| crystal | symmetry | functional | result | measured |
|---|---|---|---|---|
| TeSeO4 | #4 | a learned potential, harmonic, on a structure that the potential relaxed and DFT didn't | lowest Γ-point optical phonon frequency from a machine-learned potential (negative if imaginary) 49 cm⁻¹; ω_max(Γ) (MLIP, no LO-TO splitting) 958 cm⁻¹; lowest cell-doubling zone-boundary phonon frequency (MLIP, imaginary modes shown as negative) 19 cm⁻¹; highest phonon wavenumber calculated with a machine-learning force field 1326 cm⁻¹ | - |
| NiPtInSb | #156 | r²SCAN | formation energy -0.4 eV/atom | - |
| Li3Tl5Sb | P63/mcm | r²SCAN | formation energy -0.1 eV/atom | - |
| KTlO | #62 | r²SCAN | average volume per atom 24 Å³/atom | KTlO (C2/m): volume = 23.41 Å³/atom (diffraction) |
| CsCdSb | P213 | r²SCAN | magnetic moment 0.0 μB/atom | - |
| KAcNb2O7 | #36 | r²SCAN | formation energy -3.1 eV/atom | - |
| Pd2ZrTl | #225 | r²SCAN | ρ 11.62 g/cm^3; energy relative to the most stable decomposition products 86 meV per atom; atomization energy per atom 4.52 eV/atom; density of states at the Fermi level 0.65 per eV per atom | - |
| Tl3VSe4 | #217 | HSE | theoretical E_gap 2.3 eV | - |
| LaSeBr | #29 | r²SCAN+rVV10 | average volume per atom 32 Å³/atom | - |
| PI3 | R3 | r²SCAN+rVV10 | average volume per atom 40 Å³/atom | - |
| Li2CdSiS4 | #31 | r²SCAN | low-frequency dielectric constant 7 | - |
| AgAuF4 | #127 | r²SCAN+rVV10 | formation energy -1.3 eV/atom | - |
| Th2AsO5F | P-1 | r²SCAN+D4 | lowest optical phonon frequency at Γ 65 cm⁻¹; highest Γ-point phonon frequency including LO–TO splitting 778 cm⁻¹; minimum eigenvalue of the static dielectric tensor 7.03 | - |
| Li2AgCl3 | #164 | PBEsol, Reuss's bound at 300 K | PBEsol Reuss bulk modulus K_R at room temperature 32.5 GPa | - |
| CdSeO4 | #31 | r²SCAN | formation energy -1.0 eV/atom | CdSeO4 (phase not stated): formation enthalpy = -633 kJ/mol, or -1.093 eV/atom (single crystal, 298 K) |
| TlAg3S2 | C2/m | r²SCAN, of the electrons alone, at long wavelengths | n 3.089; birefringence magnitude 0.233 | - |
| YTaB4 | Cmmm | r²SCAN, from the optical spectrum | Drude plasma frequency 2.51 eV | - |
| As2TeS2 | #14 | r²SCAN+rVV10 | average volume per atom 26 Å³/atom | - |
| NaLiO | P63/mmc | HSE | theoretical E_gap 4.8 eV | - |
| ε-VO(PO4) | #9 | r²SCAN+rVV10 | pressure derivative of the average refractive index (dn/dP) 16.30 10⁻³ per GPa; stress-optical constant C_max 9.57 per TPa; highest AO figure of merit for longitudinal acoustic waves 28.3 10⁻¹⁵ s³/kg; maximum Brillouin figure of merit n⁷p²/(ρv) 872.8 10⁻⁹ m² s/kg | - |
| LiBeB2N3 | #8 | DD-r²SCANH | lowest direct band-to-band transition energy minus band gap in DD-r2SCANH 0.40 eV | - |
| SnS2 | #165 | r²SCAN+rVV10 | magnetic moment 0.0 μB/atom | - |
| BaAu3Ga | #129 | r²SCAN, from the optical spectrum | Drude plasma frequency 3.74 eV | - |
| TlBiO2 | #3 | HSE | theoretical E_gap 2.4 eV | - |